Ag₂AuSbS₄ in I4̄2m | HSE | cell volume per atom 24.2 Å3/atom
Bi₃S₄ in R3̄m | r2SCAN+rVV10 | cell volume per atom 26.2 Å3/atom
Sr₇MgAl₁₆Si₁₆O₆₄ in P1 | r²SCAN | cell volume per atom 13.5 Å3/atom
Y₅Tl₂Te₂ in Cmce | r²SCAN | cell volume per atom 28.6 Å3/atom
Ba5Nb4O15 in P-3m1, no spin | r²SCAN | cell volume per atom 14.4 Å3/atom; vs measured: Ba5Nb4O15 (P-3m1): volume 14.28 Å³/atom (298 K, diffraction)
Ti₃VMo in P2₁/m | r²SCAN | cell volume per atom 16.2 Å3/atom
RbErS₂ in R3̄m | r2SCAN+rVV10 | cell volume per atom 26.3 Å3/atom; vs measured: volume 26.67 Å³/atom (293 K, diffraction)
LiMnF₆ in R3̄ | r2SCAN+rVV10 | cell volume per atom 10.7 Å3/atom
CaBi₂Se₂F₄ in I4/mmm | r²SCAN | cell volume per atom 17.5 Å3/atom
Mo4O11 in Pnma | HSE | cell volume per atom 15.1 Å3/atom; vs measured: volume 15.04 Å³/atom (diffraction)
KZn₂F₆ in P3̄1m | r²SCAN | cell volume per atom 15.2 Å3/atom
LaAsS in Pnma | r2SCAN+rVV10 | cell volume per atom 23.7 Å3/atom
V₆GaBi in Pm3̄ | r²SCAN | cell volume per atom 15.4 Å3/atom
Ga₃₆TeSe₃₅ in P3m1 | HSE06+D3 | cell volume per atom 23.8 Å3/atom
thallium metaphosphate (TlPO₃) in P4̄2₁c | r²SCAN | cell volume per atom 16.1 Å3/atom
WGa₃₁Sb₈As₂₄ in R3m | r2SCAN+rVV10 | cell volume per atom 24.0 Å3/atom
Ta₂NbB₂ in P4/mbm | r²SCAN | cell volume per atom 12.6 Å3/atom
CaAg16Cd7Si8S32 in Cm | r2SCANh | cell volume per atom 22.4 Å3/atom
Al₂CTe in I4̄2d | r2SCAN+rVV10 | cell volume per atom 18.6 Å3/atom
ordered BaTa₀.₁₂₅Nb₁.₈₇₅O₆ in Cm | r2SCANh | cell volume per atom 13.9 Å3/atom
CsSmSiS₄ in P2₁2₁2₁ | r²SCAN | cell volume per atom 27.8 Å3/atom; vs measured: volume 27.34 Å³/atom (diffraction)
MgCu₂ in P6₃/mmc | r²SCAN | cell volume per atom 14.0 Å3/atom; vs measured: MgCu2 (Fd-3m): volume 14.42 Å³/atom (diffraction)
Sc₁₇TiMo₃O₃₆ in P1 | r²SCAN | cell volume per atom 11.2 Å3/atom
Hf₄TiRhSb₂ in I4/mcm, spin polarization neglected | r²SCAN | cell volume per atom 20.1 Å3/atom